orthorhombic K2Se5 (No. 19)
functional: r2SCAN+rVV10
avg. Bader charge (K): 0.82 e
avg. Bader charge (Se): -0.33 e

trigonal Zr6FeLaCsCl18 (No. 163)
functional: r2SCAN+rVV10
unsigned quadrupole coupling constant (QCC) of La: 8.33 MHz
highest-frequency La NQR line: 1.79 MHz
principal component of the electric field gradient at the iron site: -0.082 ×10²¹ V/m²
η of the EFG at Fe: 0.00
principal component of the electric field gradient at the zirconium site: -8.39 ×10²¹ V/m²
η of the EFG at Zr: 0.04

Mn2FeGe5 (P-4n2)
functional: r2SCAN
avg. Bader vol. (Mn): 11.4 Å^3
avg. Bader vol. (Fe): 11.7 Å^3
avg. Bader vol. (Ge): 16.3 Å^3

monoclinic Ga2TeSeS (No. 9)
functional: r2SCAN+rVV10
stiffness coefficient c44: 21.7 GPa
stiffness coefficient c55: 20.8 GPa
stiffness coefficient c66: 15.3 GPa
stiffness coefficient c15: -0.6 GPa
stiffness coefficient c25: -0.3 GPa
stiffness coefficient c35: 0.8 GPa

tetragonal CrBaNa2O4 (No. 121)
functional: HSE06
computed minimum direct energy gap: 3.98 eV

cubic PbCdLi2 (No. 225)
functional: r2SCAN
volume per atom: 19.6 Å³/atom
measured: volume 18.71 Å³/atom (diffraction)

RbCa2PuCl8 (P2/m)
functional: r2SCAN+U
DOS-weighted average of E − E_VBM over occupied Cl 3p states: -2.54 eV

orthorhombic ZnLa4N2 (No. 63)
functional: r2SCAN
number of electrons in occupied 5d states per La atom: 1.9
lanthanum 5d band centre (filled states only, Fermi level at zero): -1.71 eV
number of electrons in occupied 4f states per La atom: 0.2
lanthanum 4f band centre (filled states only, Fermi level at zero): -1.83 eV
number of electrons in occupied 3d states per Zn atom: 9.9
zinc 3d band centre (filled states only, Fermi level at zero): -7.07 eV